SevenNet-l3i5 (machine-learned potential) run on Bi2Ca2SrBaO (I4mm, no. 107) finished: mean atomic volume = 30.8 Å³/atom
r2SCAN meta-GGA run on hexagonal tungsten disilicide, -1% [0001] uniaxial strain finished: a = 4.595 Å, c-axis length = 6.545 Å, theoretical density = 9.992 g/cm^3, mean nearest-neighbour distance = 2.547 Å, shortest W nearest-neighbour distance = 2.560 Å, first-shell W bond distance (max.) = 2.679 Å [measured: unstrained WSi2 (CrSi2 type (C40), P6222): density 10.12 g/cm³ (X-ray density); unstrained WSi2 (hexagonal C40, P6222): a = 4.61, c = 6.415 Å (metastable phase)]
DFT (PBEsol) run on NiFe2 (Immm, no. 71), under biaxial strain of +2% in the (010) plane finished: a = 2.555 Å, cell length b = 3.282 Å, c-axis length = 7.962 Å, theoretical density = 8.474 g/cm^3, mean nearest-neighbour distance = 2.463 Å, shortest Ni nearest-neighbour distance = 2.463 Å
r2SCAN meta-GGA run on SnCsI2Br (Pmmm, no. 47) (remark: doubtful) finished: effective mass of electrons = 0.23 m0
WC run on Sc2ZrIn (P4/mmm) finished: bulk modulus K = 77 GPa
optB88-vdW run on Ca3FeNb2O9 (P-3m1) finished: calculated bandgap energy = 0.95 eV
HSE06+D3(BJ) run on C3Br3N3 (C2/c, no. 15) finished: minimum optical phonon frequency ω_min at the Γ point (imaginary modes negative) = 13.86 cm⁻¹
HSE06+D3(BJ) run on SnMgO2 (I4mm, no. 107) finished: mean atomic volume = 16.3 Å³/atom
DFT (PBEsol) run on CuCo (Pm-3m, no. 221) finished: net magnetization = 0.73 μ_B/atom
MACE-MPA-0 (machine-learned potential) run on SnAuAg2 (P4/mmm, no. 123) finished: E_f = -0.05 eV per atom
r2SCAN meta-GGA run on y-yttrium disilicate finished: effective mass of electrons = 0.49 m0
MS0 run on RhOsLa2Si4 (Amm2, no. 38), +2% [100] uniaxial strain finished: electronic DOS in a window of about ±0.2 eV centered on the Fermi energy = 0.420 states/eV per atom
DFT (PBEsol) run on SbIn3O6 (P21/m, no. 11) (remark: doubtful: it relaxed to a cell whose proportions differ from the given one's by over 8%) finished: E_f = -1.49 eV per atom
PET-MAD-S 1.6 (machine-learned potential) run on Cu3Hg4 (I4/mmm, no. 139) finished: E_f = 0.17 eV per atom
PBEsol+DMFT run on Ni8Ge (I4/mmm, no. 139) finished: calculated bandgap energy = 0.00 eV
DFT (PBEsol) run on Ge2Bi2Te5 (P1, no. 1), P1 ordered phase, 56% dissimilar pairs finished: E_f = -0.11 eV per atom [measured: Ge2Bi2Te5 (P-3m1): formation enthalpy -210 kJ/mol (powder, 298 K, EMF of concentration cells)]